{"formula": "WO3", "sg": "Pm-3m", "case": "+2% biaxial strain in the (001) plane", "xc": "HSE06", "computed minimum direct band gap [eV]": 2.497, "experimental value": "unstrained WO3 (P21/c): smallest direct gap 3.5 eV (direct optical gap, photoelectrochemical)"}
{"formula": "Pb2AlNbO6", "sg": "Pmm2", "case": "biaxially strained by +1.5% in the (001) plane", "xc": "HSE06@PBE", "computed minimum direct band gap [eV]": 2.565}
{"formula": "ZnCl2", "sg": "R-3m", "case": "at 1 GPa", "xc": "WC", "computed minimum direct band gap [eV]": 4.230}
{"formula": "tetragonal rutile SnO2", "xc": "GW (G0W0@PBEsol)", "computed minimum direct band gap [eV]": 2.032, "experimental value": "band gap 3.7 eV (n-type)"}
{"formula": "ordered Hf0.5Ti0.5O2", "sg": "I-4m2", "xc": "LAK", "computed minimum direct band gap [eV]": 3.160}
{"formula": "ordered BaHf0.25Zr0.75O3", "sg": "Im-3m", "xc": "HSE06@PBE", "computed minimum direct band gap [eV]": 5.236}
{"formula": "pyrite-type CdSe2", "sg": "Pa-3", "xc": "MS2", "computed minimum direct band gap [eV]": 1.264}
{"formula": "orthorhombic perovskite RbNbO3", "xc": "HSE06@PBE", "computed minimum direct band gap [eV]": 4.819}
{"formula": "Ta2O5", "sg": "I4/mmm", "xc": "HSE06@PBE", "computed minimum direct band gap [eV]": 3.460, "experimental value": "Ta2O5 (Amm2): band gap 4.0 eV (powder, diffuse reflectance)"}
{"formula": "ordered In0.5Ga0.25Al0.25N", "sg": "P3m1", "case": "biaxially strained by -1.6% in the (0001) plane", "xc": "HSE06@PBE", "computed minimum direct band gap [eV]": 1.459}
{"formula": "ordered YTa0.5Nb0.5O4", "sg": "C2", "case": "+3% axial strain along [010] at fixed cross-section", "xc": "RPBE", "computed minimum direct band gap [eV]": 4.009}
{"formula": "Zn2NBr", "case": "2D form, both in-plane lattice constants changed by +2%", "xc": "PBE", "computed minimum direct band gap [eV]": 0.629}